Calculated properties

hexagonal NaIF₂ (P6₃/mmc); HSE06; calculated Eg^dir: 1.857 eV
triclinic C₂F₆O₃ (P1̄), under 4.5 GPa; DD-RSH-CAM; calculated Eg^dir: 12.66 eV
tetragonal KLiCdSe₂ (I4̄m2); HSE06; calculated Eg^dir: 2.359 eV
rhombohedral ordered Mg₀.₅Cd₀.₅S (R3m); mBEEF; calculated Eg^dir: 2.751 eV
tetragonal CdZn₂S₂Se (I4̄m2), under 2 GPa; HSEsol; calculated Eg^dir: 2.380 eV
tetragonal YScOSe₂ (P4/nmm); HSE06; calculated Eg^dir: 0.638 eV
anatase HfO₂; r²SCANh; calculated Eg^dir: 6.160 eV; vs expt.: HfO2 (monoclinic, P21/c): smallest direct gap 5.61 eV (powder, 300 K, diffuse reflectance)
HfSnO4 (Cmmm), -3% biaxial strain in the (001) plane; r2SCAN; calculated Eg^dir: 3.296 eV
trigonal ordered In₀.₂₅Ga₀.₇₅P₀.₇₅Sb₀.₂₅ (P3m1), ε_biax = -1.6% in the (112̄0) plane; HSE06; calculated Eg^dir: 0.247 eV; ΔE vs. the undeformed cell: 6.205 meV per atom; average in-plane stress (σxx + σyy)/2 (tensile > 0): -2.634 GPa
cubic BaSrSn (F4̄3m); PBEsol; calculated Eg^dir: 0.237 eV
tetragonal Li₂N₃Br (P4/mbm); revTPSS; calculated Eg^dir: 3.379 eV
monoclinic HgTl₂PbCl₄ (C2/m), ε_biax = -1% in the (100) plane; HSE06; calculated Eg^dir: 3.183 eV
trigonal Hf₂TiSnC₄ (P3m1); r2SCAN; calculated Eg^dir: 1.403 eV
Pb4SSe2Te (P2/m); HSE06; calculated Eg^dir: 0.658 eV
orthorhombic Na₂AgSb (Cmcm); DSH; calculated Eg^dir: 1.238 eV
trigonal ordered Hf₀.₇₅Zr₀.₂₅Se₂ (P3̄m1), under 2 GPa; HSE06; calculated Eg^dir: 1.663 eV
zinc-blende CdS, strained +1.5% in shear between [110] and [001]; evGW@r²SCAN; calculated Eg^dir: 2.456 eV; vs expt.: unstrained CdS (sphalerite, F-43m): band gap 2.42 eV (298 K)
cubic ordered Sc₀.₇₅Al₀.₂₅N (Pm3̄m); WC; calculated Eg^dir: 0.331 eV
monoclinic ordered Sc₀.₅In₀.₂₅Al₀.₂₅N (Pm); r²SCAN+rVV10; calculated Eg^dir: 2.488 eV
LiScC (F-43m), -1% uniaxial strain along [111]; PBE0; calculated Eg^dir: 2.344 eV
tetragonal ordered Ga₀.₂Al₀.₈N (I4̄), under 5 GPa; RS-DDH; calculated Eg^dir: 5.410 eV
monoclinic GeTiO₄ (Cc); r2SCAN; calculated Eg^dir: 4.803 eV
Ba2BiSbO6 (C2/m), +2% uniaxial strain along [100]; BLYP+D3; calculated Eg^dir: 1.892 eV
tetragonal CuAlSe₂ (P4₂/m); r²SCANh; calculated Eg^dir: 3.909 eV; vs expt.: CuAlSe2 (chalcopyrite, I-42d): band gap 2.71 eV
rhombohedral ordered In₀.₇₅Al₀.₂₅Sb (R3m); DD-r²SCANH; calculated Eg^dir: 0.678 eV
orthorhombic CaSnTi₂O₆ (Amm2); WC; calculated Eg^dir: 1.594 eV
orthorhombic YBi₃O₄Se₂ (Amm2), +1% biaxial (001) strain at constant perpendicular cell length; r²SCAN+rVV10; calculated Eg^dir: 2.192 eV
ZnGeN2 (R-3m); HSE06; calculated Eg^dir: 2.358 eV; vs expt.: ZnGeN2 (orthorhombic, Pna21): band gap 3.3 eV
half-Heusler HfPdSn (F4̄3m), ε_biax = -1.2% in the (111) plane; revM11; calculated Eg^dir: 5.843 eV
orthorhombic ordered In₀.₅Al₀.₅As₀.₅Sb₀.₅ (Pmm2), ε_biax = -1.2% in the (100) plane; AK13; calculated Eg^dir: 1.250 eV
Nb2WO8 (Cm); LDA+U; calculated Eg^dir: 2.254 eV
orthorhombic ordered In₀.₇₅Al₀.₂₅As₀.₅Sb₀.₅ (Pmm2), uniaxial strain ε = +1% along [010]; r²SCAN0; calculated Eg^dir: 1.401 eV